DFT results

We ran DFT-PBEsol on CdHgBe2S4 in P3m1 (+1.5% uniaxial strain along [0001], other dimensions held) (remark: doubtful) and found that its relative permittivity εr (electronic contribution, averaged over directions) is 6.958.

We ran DFT-PBE on rutile SnO2 (-1.5% uniaxial deformation along [100]) (remark: without LO-TO splitting) and found that its maximum zone-center phonon frequency (no LO-TO splitting) is 690 1/cm. In experiments on unstrained SnO2 (rutile, P42/mnm), the highest zone-centre phonon is 779.5 cm⁻¹ (powder, 80 K, Raman spectroscopy).

We ran DFT-r2SCAN on fcc Ir (P = 12 GPa) and found that its electronic density of states near the Fermi level (within about 0.2 eV) is 0.839 states/eV per atom, its Fermi velocity averaged over the Fermi surface is 8.515 10⁵ m/s and its m.p. is 2922 K. In the lab, Ir (fcc, Fm-3m) at ambient pressure shows a melting point of 2716 K.

When ScLu3N in Pm-3m (P = 1.5 GPa) is calculated with WC, the electronic density of states near the Fermi level (within about 0.2 eV) is 1.216 states/eV per atom.

We ran DFT-PBE on GaTi6BSb in P-6 (-0.5% uniaxial deformation along [0001]) and found that its unit-cell parameter a is 7.011 Å, its lattice parameter c is 3.389 Å, its mass density is 5.633 g/cm3, its average nearest-neighbor distance is 2.546 Å, its shortest bond length from Ga to its first coordination sphere is 2.731 Å and its longest Ga bond length in the first coordination shell is 2.752 Å.

We ran DFT (LDA) on TiSnPb2S6 in Amm2 and found that its electron band mass is 1.13 m_e.

We ran DFT (LDA) on Nb4Ta2C3 in C2/m (ordered C2/m structure with 39% unlike-atom pairs) and found that its mass density is 10.51 g/cm3, its average nearest-neighbor distance is 2.164 Å, its unit-cell parameter a is 11.17 Å, its lattice parameter b is 3.088 Å, its lattice parameter c is 7.265 Å and its cell angle beta (conventional cell) is 104.0 deg.

We ran DFT-PBEsol on MgScSe2I in I-4m2 (at 4.5 GPa) and found that its calculated Eg is 1.71 eV.

We ran DFT (LDA) on galena (PbS) ((001) plane strained biaxially by +2.25%) (remark: without LO-TO splitting) and found that its maximum zone-center phonon frequency (no LO-TO splitting) is 87 1/cm. As measured, unstrained PbS (Fm-3m) has a highest zone-centre phonon of 65 cm⁻¹ (at 300 K).

We ran DFT-PBEsol on Pb2SnSSe2 in Immm (+1.5% uniaxial strain along [100]) and found that its longest Se bond length in the first coordination shell is 3.072 Å and its average strain perpendicular to the loading direction is -0.477 %.

We ran PBE+U on Gd4S3Br6 in C2/c and found that its unit-cell parameter a is 29.81 Å, its lattice parameter b is 6.754 Å, its lattice parameter c is 7.073 Å and its cell angle beta (conventional cell) is 94.60 deg.

We ran DFT-PBE on Ga6PNAs3Sb in Cm ((010) plane strained biaxially by +1%) and found that its electronic density of states near the Fermi level (within about 0.4 eV) is 0.092 states/eV per atom, its energy relative to the unstrained structure is 1.931 meV per atom and its avg. in-plane stress (+ = tension) is 1.331 GPa.

We ran HSE06@PBE on Sn3SiGe5C9 in P31m ((0001) plane strained biaxially by +1%) and found that its calculated direct band gap is 2.681 eV.

We ran revTPSS on TiZnNd2O6 in P4/mmm (P = 15 GPa) (remark: doubtful: the cells may be in different spin or electronic states, so their differences needn't come from the stated change) and found that its electronic density of states near the Fermi level (within about 0.2 eV) is 1.409 states/eV per atom, its spin polarisation of the electronic states near the Fermi level is 96.45 % and its highest spin magnetic moment among all atomic sites is 2.970 μ_B.

When FeAl3Co4 in P4/mmm ((100) plane strained biaxially by +2%) is calculated with EAM (force field), the energy relative to the unstrained structure is 3.445 meV per atom and the avg. in-plane stress (+ = tension) is 2.178 GPa.

When TiCo2MnO6 in R3 is calculated with DFT-PBEsol, the mass density is 5.544 g/cm3, the average nearest-neighbor distance is 1.888 Å, the unit-cell parameter a is 4.885 Å, the lattice parameter c is 13.77 Å and the average of the 6 shortest interatomic distances from the Co site is 2.030 Å.

We ran PET-OMat-S (machine-learned potential) on GaInAsBi in P3m1 and found that its volume per atom is 31.6 Å3/atom.

When FeNi3 in Pmmn (+4.5% shear deformation between [100] and [001]) is calculated with DFT-PBEsol, the electronic density of states near the Fermi level (within about 0.2 eV) is 0.861 states/eV per atom, the spin polarisation of the electronic states near the Fermi level is -62.52 %, the highest spin magnetic moment among all atomic sites is 2.711 μ_B, the energy relative to the unstrained structure is 5.338 meV per atom and the shear stress is 3.558 GPa. As measured, unstrained FeNi3 (Cu3Au type (L1_2), Pm-3m) has an ordered moment of 2.97 μB (for Fe, 298 K, neutron diffraction and magnetization).

When MgTe in F-43m is calculated with DFT-PBEsol, the GH is 11.65 GPa, the E_VRH is 31.59 GPa, the elastic constant C11 is 45.73 GPa, the elastic constant C12 is 31.82 GPa and the elastic constant C44 is 16.47 GPa.

When TiZrO4 in I-4m2 ((001) plane strained biaxially by +1%) is calculated with GW (G0W0 from PBEsol), the calculated direct band gap is 4.248 eV. Experimentally, unstrained TiZrO4 (alloy, Pbcn) has a band gap of 3.65 eV (diffuse reflectance at room temperature).

We ran DFT-PBE on TiVO4 in Cmmm (+0.5% uniaxial strain along [001]) and found that its electronic density of states near the Fermi level (within about 0.2 eV) is 0.482 states/eV per atom, its spin polarisation of the electronic states near the Fermi level is 99.92 % and its highest spin magnetic moment among all atomic sites is 1.088 μ_B.

We ran DFT-PBEsol on Co4Mn2GeSb in R-3m ((0001) plane strained biaxially by -2%) and found that its electronic density of states near the Fermi level (within about 0.2 eV) is 0.582 states/eV per atom, its spin polarisation of the electronic states near the Fermi level is -14.79 % and its highest spin magnetic moment among all atomic sites is 3.024 μ_B.

When defect chalcopyrite Ga2ZnSe4 in I-4 ((001) plane strained biaxially by +1%) is calculated with DFT-PBE, the strain component in the direction normal to (001) is -0.930 %.

When GeSi5 in Pm is calculated with DFT-PBEsol, the volume per atom is 20.4 Å3/atom.